Calculated properties

In3 N8 Sc2 Y3 (space group Pm, no. 6)
functional: HSEsol
calculated band gap: 2.3 eV

C3 Hf1 Ta2 (space group Immm, no. 71)
functional: PW91
calculated band gap: 0.0 eV

Ge1 O2 Sn1 (space group Cmc21, no. 36)
functional: TASK
calculated band gap: 2.5 eV

In1 Se1, isolated sheet
functional: GLLB-SC
calculated band gap: 2.5 eV

1T-HfSe2 (space group P-3m1)
functional: HSE03
calculated band gap: 0.7 eV
expt.: band gap = 1.22 eV (CdI2-type layered hexagonal, single crystal, 300 K, optical absorption)

Cd1 O2 Sn1 (space group P4mm, no. 99), pressurized to 1 GPa
functional: HSE06@PBE
calculated band gap: 0.9 eV

S4 Sn1 Zr1 (space group P-3m1, no. 164)
functional: optB88-vdW
calculated band gap: 0.7 eV

Cr1 Pb1 (space group P63/mmc, no. 194)
functional: WC
remark: not the ground state
calculated band gap: 0.0 eV

S1 Te1 W1 (space group P-6m2, no. 187), at the lattice parameters of ReSTe
functional: optB88-vdW
remark: doubtful: the gap is so narrow that the bands may be crossed or inverted
calculated band gap: 0.1 eV

Ge1 Hf1 O8 Ti2 (space group P2, no. 3), +2.4% (001) biaxial strain
functional: r²SCAN
calculated band gap: 3.0 eV

Co6 Ge6 Sc1 (space group P6/mmm, no. 191)
functional: LDA
calculated band gap: 0.0 eV

Li2 O1 (space group Pn-3m, no. 224)
functional: PBE+D3+SOC
calculated band gap: 2.7 eV
expt.: Li2 O1 (Fm-3m): band gap = 8.0 eV (single crystal)

Al1 B3 N4 (space group Pmm2, no. 25), pressurized to 1 GPa
functional: HSE06@PBE
calculated band gap: 3.8 eV

Ge1 Ni4 Si1 (space group Pmn21, no. 31), under uniaxial strain of +2% in the [010] direction, other dimensions fixed
functional: PBE
calculated band gap: 0.0 eV

Tl2TeCl6 (space group Fm-3m)
functional: PBE0@PBE
calculated band gap: 3.7 eV

Cl6 K1 Te1 Tl1 (space group P4/nmm, no. 129)
functional: HSE06@PBE
calculated band gap: 3.0 eV

cubic AlAs
functional: PBE0
calculated band gap: 2.8 eV
expt.: band gap = 2.17 eV (300 K, indirect)

O4 Si1 Sn1 (space group Pmn21, no. 31), -0.75% (100) biaxial strain
functional: HSE06@PBE
calculated band gap: 4.0 eV

Ag1 Cu1 O8 Sr4 (space group C2/m, no. 12), -1.5% (001) biaxial strain
functional: vdW-DF-C09
calculated band gap: 0.0 eV

Al1 Ga1 O3, isolated sheet
functional: PBEsol
calculated band gap: 1.6 eV

GeSi7 (space group Cm), at 2 GPa
functional: HSE06
calculated band gap: 1.1 eV

zinc-blende BP (space group F-43m)
functional: GW (G₀W₀@PBE)
calculated band gap: 2.0 eV
expt.: band gap = 2.0 eV (zinc blende)

columbite TiO2
functional: GW (G₀W₀@PBE)
calculated band gap: 4.1 eV
expt.: TiO2 (Pbcn): band gap = 3.18 eV (powder, nanostructure, valence-loss EELS and UV-VIS diffuse reflectance)

BaSnCSe (space group R3m), at 2 GPa
functional: optB88-vdW
calculated band gap: 0.0 eV

low-temperature CrI3
functional: HSE06
calculated band gap: 1.7 eV
expt.: CrI3 (R-3): optical gap = 1.51 eV (film, 2 layers, 10 K, transmission absorption spectroscopy)

delafossite LaCuO2, (0001) plane strained biaxially by +1.5%, remaining dimensions unchanged
functional: HSE06+D3(BJ)
calculated band gap: 3.9 eV

Ge5 Si3 (space group P3m1, no. 156)
functional: HSE06
calculated band gap: 0.8 eV

Ba1 Ca1 O6 Ti2 (space group Cm, no. 8), at the lattice parameters of BaSrTi2O6
functional: HSE06
calculated band gap: 3.6 eV

LaYPt4Sn4 (space group P4mm)
functional: PBEsol
calculated band gap: 0.0 eV

Al1 B1 N2 (space group Amm2, no. 38)
functional: HSE06@PBE
calculated band gap: 3.7 eV

Sb2SeTe2, sheet, +0.5% biaxial strain in its plane
functional: GLLB-SC
calculated band gap: 1.4 eV

stishovite (SiO2) (space group P42/mnm, no. 136)
functional: HSE06@PBE
calculated band gap: 8.2 eV
expt.: optical gap = 8.75 eV (single crystal, 290 K, optical absorption threshold)